DFT results

* PbThF6 (No. 11): r2SCAN+rVV10 energy above competing phases 17 meV/atom
* Ba(OH)Br·2H2O (No. 129): r2SCAN meta-GGA density 3.61 g/cm³, energy above competing phases -14 meV/atom, cohesive energy 3.89 eV/atom
* Ca2P2Se6 (No. 14): r2SCAN (on a learned potential's structures, which DFT didn't relax again where its forces were small, with any size correction from that potential's own relaxations) migration barrier for Ca by vacancies in all three directions 1.67 eV
* LaHfTa5Mo3(001) surface (No. 129): r2SCAN meta-GGA surface energy 0.69 J/m2
* Au3NbSe4 (No. 215): HSE06 hybrid DFT calculated least direct gap 1.82 eV
* LaAuPb(100) surface (No. 216): r2SCAN meta-GGA ionization potential 3.55 eV
* antiperovskite Ni3ZnC(100) surface, without spin polarization: r2SCAN+rVV10 surface energy 1.95 J/m2
* aluminum-doped 4H-SiC with a doping concentration of 10^19.3 cm⁻³, grown at 1900 °C and anion share 1: our DFT code (r2SCAN) (remark: in holes, at the solubility limit) log10 of the doping limit per cm³ 20.37
* GeO2 grown in a hydrogen ambient (10^0 bar, 900 °C, anion share 1) with Al at a doping level of 10^18 cm⁻³ and given a post-growth anneal at 850 °C: our DFT code (r2SCAN) (remark: hydrogen from H2 or its compound with the anion, whichever gives it the lower chemical potential; an upper limit) log10 of the compensating charge per cm³ 12
* Tl3ErBr6 (C2): r2SCAN+rVV10 density 5.57 g/cm³, energy above competing phases 39 meV/atom
* AlN: AlN with 1 Ge added, and 1 Al and 2 N removed, in charge state −1, structure 4ad552: our DFT code (PBEsol) energy from the start -0.71 eV
* Pd2ZrAl(10-10) surface (No. 194): r2SCAN meta-GGA surface energy 1.83 J/m2
* YCuTe2 (No. 166): r2SCAN meta-GGA formation energy -0.88 eV/atom
* Cd(OH)2·2H2O (No. 12): r2SCAN+rVV10 volume 8.2 Å³/atom
* tetragonal CsPb2Cl5: HSE06 hybrid DFT calculated least direct gap 4.95 eV
* Nd2RhSn6 (No. 107): r2SCAN meta-GGA density 7.93 g/cm³, energy above competing phases 57 meV/atom, states at Fermi level 0.33 per eV per atom
* slab of Si(111) (surface site fractions ⅔ H and ⅓ Br, lattice strain −2%): VASP (PBE) grafting energy -0.245 eV per site, ionisation potential 4.93 eV, electron affinity 4.56 eV
* WP2 (No. 36): r2SCAN meta-GGA volume 14.8 Å³/atom [lab value: volume = 14.64 Å³/atom (diffraction)]
* TaReO6 (Cm): r2SCAN+rVV10 volume 13.6 Å³/atom
* LiTl2InCl6 (Fm-3m), (110) surface, against: GaAs: r2SCAN+rVV10 ionisation energy by the slab's functional 7.80 eV, electron affinity by the slab's functional 4.16 eV
* 0.95 µm of Ga2AsP, doped to 1e15 cm⁻³: VASP (PBE) breakdown voltage 34.1 V, log10 of the tunnelling current at breakdown -8.88 A/cm², electrons' drift velocity at breakdown 0.625 10⁷ cm/s, field at which holes ionise 10⁴ times per cm 0.343 MV/cm
* ordered BiBr1.5Cl1.5 (No. 143): HSE06+D3 calculated least direct gap 4.26 eV, density 5.58 g/cm³, energy above competing phases 20 meV/atom
* Be4AsTe2I (No. 82): HSE06 hybrid DFT calculated least direct gap 2.72 eV
* Pr4Zn2P2O5 (R-3m): r2SCAN meta-GGA formation energy -2.55 eV/atom